DFT results

- AlCu (space group Pmmn): r2SCAN volume 13.2 Å³/atom; vs experiment: AlCu (C2/m): volume 14.03 Å³/atom (diffraction)
- WCrS2Se2 (space group P3m1): LDA (remark: doubtful: the gap is so narrow that the bands may be crossed or inverted) calculated smallest direct gap 0.511 eV
- Ti6FeTeS (space group P-6): r2SCAN formation energy -0.58 eV/atom
- Nb2Al2CN3 (space group Cmmm), on the lattice of Nb2V2CN3: r2SCAN calculated band gap 0.00 eV
- vanadium nitride (space group P63mc), +1% (0001) biaxial strain: PBE lattice constant a 3.036 Å, lattice constant c 5.427 Å, density 4.979 g/cm³, mean distance to the nearest neighbour 1.868 Å, shortest distance from V to its first shell of neighbours 1.868 Å, longest distance from V to its first shell of neighbours 1.946 Å; vs experiment: unstrained VN (NaCl type, Fm-3m): density 6.102 g/cm³ (X-ray density)
- AlSn (space group P-6m2), -4.5% [0001] uniaxial strain, lateral dimensions fixed: r2SCAN (remark: doubtful) energy relative to the unstrained cell 23.52 meV/atom
- SrPbHf2O6 (space group Pmm2): WC hole mass (harmonic mean over directions) 0.733 m_e
- Ta2NbN3 (space group P63/mmc): PET-OMat-S (machine-learned potential) bulk modulus 317 GPa
- ordered Sc0.5In0.5N (space group R-3m), uniaxially strained by -0.8% along [0001]: PBEsol (remark: doubtful) hole mass (harmonic mean over directions) 0.400 m_e
- AlB5Sb6 (space group P-6m2): revPBE+D3(BJ) (remark: doubtful) density of states within about 0.4 eV of the Fermi level 0.313 states/eV per atom
- MnP-type NiSi (space group Pnma), +0.8% biaxial strain in the (001) plane: PBEsol volume 11.9 Å³/atom; vs experiment: unstrained NiSi (Pnma): volume 12.10 Å³/atom (diffraction)
- ordered W0.5Mo0.5Sb (space group P-6m2): PET-MAD-S 1.6 (machine-learned potential) volume 19.7 Å³/atom
- hcp Ni (space group P63/mmc), +1.6% uniaxial strain along [1-100]: r2SCAN lowest optical phonon at the zone centre (negative if imaginary) 106.7 cm⁻¹
- Ti2W2Cu (space group Cm), +2% uniaxial strain along [010], other dimensions held: PBEsol density of states within about 0.2 eV of the Fermi level 1.029 states/eV per atom, energy relative to the unstrained cell 4.433 meV/atom, uniaxial stress, positive in tension 4.927 GPa
- In3Al3P4As2 (space group Cm), +0.8% (010) biaxial strain: HSE06@PBE calculated band gap 2.06 eV
- Ga4Te2SeS (space group P3m1), P3m1 ordered phase, 12% dissimilar pairs: PBE+D3(BJ) energy relative to the P3m1 order with 25% unlike pairs -0.130 meV/atom
- calcium nitride fluoride (space group P-3m1): LDA (remark: without LO-TO splitting) highest zone-center phonon frequency 546 cm-1
- TaMoN2 (space group P-3m1): MACE-MPA-0 (machine-learned potential) (remark: without LO-TO splitting) highest zone-center phonon frequency 533 cm-1
- Cd3Zn2S3Se2 (space group Cm), +1.12% shear strain between [001] and [010]: PBEsol mean electron effective mass 0.10 m_e
- Zn2ScAl3O8 (space group R-3m): PBE (remark: doubtful: it includes the strain energy of another functional's geometry) formation energy -2.79 eV/atom
- HfZrSi2O8 (space group Pmmm): r2SCAN density 6.015 g/cm³, mean distance to the nearest neighbour 1.891 Å, lattice constant a 2.964 Å, lattice constant b 6.433 Å, lattice constant c 6.572 Å, mean distance from the Zr site to its 6 nearest neighbours 2.023 Å
- NaTaSeS (space group P-6m2): PET-OMAD-S+D3(BJ) (machine-learned potential) lowest optical phonon at the zone centre (negative if imaginary) 42.74 cm⁻¹
- ordered In0.5Al0.5N (space group P3m1), uniaxially strained by -3% along [0001]: PBEsol (remark: doubtful) static dielectric constant 10.6
- BaCaTi2O6 (space group Fm-3m), -1.2% (001) biaxial strain: PBEsol mean electron effective mass 0.53 m_e